DFT results

| Compound | Space group | System | Functional | Computed smallest valence-to-conduction band gap at the same k-point [eV] | expt. |
|---|---|---|---|---|---|
| rock-salt SrSe | - | +3% biaxial strain in the (001) plane | PBE0 | 4.272 | unstrained SrSe (NaCl structure, Fm-3m): smallest direct gap 4.47 eV (2 K, at X) |
| cubic CsPbBr3 | - | +5.4% shear strain between [001] and [110] | GW (G0W0@LDA) | 2.394 | - |
| ordered Ge0.25Si0.75 | P3m1, #156 | - | DFT (PBE) | 0.610 | - |
| KLi2BN2 | I4/mmm, #139 | +1% biaxial strain in the (110) plane | HSE06@PBE | 5.241 | - |
| rutile GeO2 | P42/mnm | - | DFT-LDA | 1.496 | band gap 4.6 eV (rutile, single crystal, spectroscopic ellipsometry) |
| cubic perovskite YAlO3 | Pm-3m | at 5 GPa | HSE06@PBE | 5.410 | - |
| cubic perovskite LaAlO3 | - | +1.6% biaxial strain in the (001) plane | DFT (PBEsol) | 3.301 | unstrained LaAlO3 (perovskite, R-3c): band gap 5.6 eV |
| PbZnSnSe4 | I-4, #82 | +2% uniaxial strain along [001], other dimensions held | DFT-LDA | 1.079 | - |
| Al2NCl | - | two-dimensional (2D) nanosheet, +1.5% biaxial strain in its plane | HSE06+D3(BJ) | 3.634 | - |
| ordered LiTa0.5Nb0.5O3 | P4/m, #83 | at 4 GPa | DFT (PBEsol) | 2.294 | - |
| ordered SnS0.5Se0.5 | Pmn21, #31 | -1% biaxial strain in the (010) plane | GLLB-SC | 1.247 | - |
| ordered Cd0.5Zn0.5Se | P-3m1, #164 | on the lattice of CdZnTe2 | hybrid DFT (HSE06) | 2.102 | unstrained Cd0.5Zn0.5Se (alloy, F-43m): band gap 2.1 eV (experimental value quoted from Adachi's 2009 compilation) |
| 3C-SiC | - | - | DFT (PBEsol) | 4.443 | smallest direct gap 6.0 eV (3C, 298 K) |
| Pb2TiSiO6 | P4/mmm, #123 | - | DFT (PBEsol) | 0.942 | - |
| KBiSn2O6 | P4/mmm | - | HSE03 | 4.152 | - |
| HfSi2O6 | C222, #21 | - | LAK | 5.328 | - |